Computed values

Measurements on Bi2S3 (Pnma) find a volume of 25.11 Å³/atom (diffraction). At the rVV10 level, bismuthinite (Bi2S3) in Pnma shows a mean atomic volume of 26.0 A^3/atom.
At the GGA-PBEsol level, NaRa<sub>2</sub>O<sub>6</sub>Cl in No. 225 (remark: doubtful) shows a low-frequency dielectric constant of 13.3.
At the PET-OMAD-S (machine-learned potential) level, Ti3VC4 in Pm-3m shows a ΔH<sub>f</sub> of -0.84 eV atom⁻¹.
According to PET-MAD-S 1.6+D3(BJ) (machine-learned potential), AgInCl₄ in I4̄ (at 3 GPa) (remark: without LO-TO splitting) has a highest phonon wavenumber at q = 0 (without LO–TO splitting) of 333 cm-1.
According to LAK, ReAlSn in No. 129 has an electron effective mass of 0.48 m_e.
According to r²SCAN, MgNi<sub>2</sub>Al in No. 194 has an average DOS within approximately ±0.2 eV of the Fermi level of 0.542 states/eV per atom.
According to LDA, Au (-3% (111) biaxial strain) (remark: doubtful) has an E<sub>strained</sub> − E<sub>unstrained</sub> of 23.06 meV per atom.
According to SG4, Ge<sub>3</sub>Si<sub>2</sub>C in No. 156 has an average DOS within approximately ±0.2 eV of the Fermi level of 0.110 states/eV per atom, an isotropic shear modulus μ (Hill approximation) of 55.77 GPa, a polycrystalline Young's modulus (Hill) of 139.9 GPa, an elastic stiffness coefficient c<sub>11</sub> of 162.8 GPa, an elastic stiffness coefficient c<sub>12</sub> of 60.02 GPa and an elastic stiffness coefficient c<sub>13</sub> of 47.93 GPa.
According to HSE06, Sr<sub>6</sub>S<sub>5</sub>Se in No. 12 ((001) plane strained biaxially by +2.25%, remaining dimensions unchanged) (remark: without LO-TO splitting) has a highest phonon wavenumber at q = 0 (without LO–TO splitting) of 226 cm-1.
At the HSEsol level, InGa<sub>6</sub>As<sub>5</sub>Sb<sub>2</sub> in No. 44 (-1% (001) biaxial strain) shows a calculated electronic band gap of 0.60 eV.
According to HSE06+BSE, Zr<sub>3</sub>TiO<sub>8</sub> in No. 215 (-1.6% (001) biaxial strain) has a binding energy E<sub>b</sub> of the lowest-energy direct exciton of 0.605 eV, an optical gap (lowest bright exciton) of 4.661 eV and a refractive index at λ = 589 nm from the Bethe–Salpeter equation of 2.358.
At the PET-OMAD-S (machine-learned potential) level, In<sub>3</sub>AuAs<sub>4</sub> in No. 121 shows a bulk modulus K of 57 GPa.
According to r²SCAN, NaLi<sub>5</sub> in No. 189 has a mean atomic volume of 23.9 A^3/atom.
At the GGA-PBEsol level, LaFeCo<sub>2</sub> in No. 12 (remark: doubtful: it relaxed to a cell whose proportions differ from the given one's by over 8%) shows a calculated electronic band gap of 0.00 eV.
According to PET-OMAD-S (machine-learned potential), Ti<sub>6</sub>AlGaC<sub>2</sub> in No. 225 has an isotropic shear modulus μ (Hill approximation) of 86.42 GPa, a polycrystalline Young's modulus (Hill) of 217.0 GPa, an ω<sub>max</sub>(Γ) of the simulation cell of 716.3 cm-1, a formation energy referenced to the Pm-3m phases of Ti<sub>3</sub>AlC and Ti<sub>3</sub>GaC of 0.890 meV per atom, a Poisson's ratio ν<sub>H</sub> in the Hill approximation of 0.256 and an isotropic aggregate V<sub>P</sub> of 7.394 km/s.
At the r²SCAN level, Pb4Se3Te in R-3m shows an a of 4.432 Å, a unit-cell parameter c of 43.39 Å, a density of 8.056 g/cc and a nearest-neighbor distance averaged over all atoms of 3.115 Å.
According to r²SCAN, GaAl<sub>2</sub>N<sub>3</sub> in No. 71 has a mean atomic volume of 8.6 A^3/atom.
According to GGA-PBEsol, Ga2AlPAs2 in P3m1 (at 4 GPa) has a ΔV/V of -4.633 %.
According to r²SCAN, TaTiMo<sub>4</sub> in No. 164 has an average DOS within approximately ±0.2 eV of the Fermi level of 0.750 states/eV per atom, a Drude plasma energy ħω_p averaged over directions of 6.373 eV, a free-carrier plasma energy in the ab plane of 6.342 eV, a Drude plasma energy ħω_p along the c axis of 6.435 eV, an orientation-averaged ρλ product of 7.578 10⁻¹⁶ Ω m² and an in-plane ρ<sub>0</sub> × λ (⊥ c) of 7.694 10⁻¹⁶ Ω m².
According to GGA-PBEsol, CoCu<sub>4</sub> in No. 12 has a net magnetic moment μ of 0.30 Bohr magnetons per atom.
According to GGA-PBEsol, BaIr<sub>2</sub>P<sub>2</sub> in No. 139 has a calculated electronic band gap of 0.00 eV.
At the GGA-PBEsol level, Pd<sub>2</sub>AuAl in No. 123 shows a mean atomic volume of 14.8 A^3/atom.
At the PET-OMat-S (machine-learned potential) level, BaAgZn<sub>6</sub> in No. 123 shows a mean atomic volume of 21.3 A^3/atom.
According to PET-OMat-S (machine-learned potential), Mg<sub>2</sub>B in No. 164 (remark: without LO-TO splitting) has a highest phonon wavenumber at q = 0 (without LO–TO splitting) of 701 cm-1.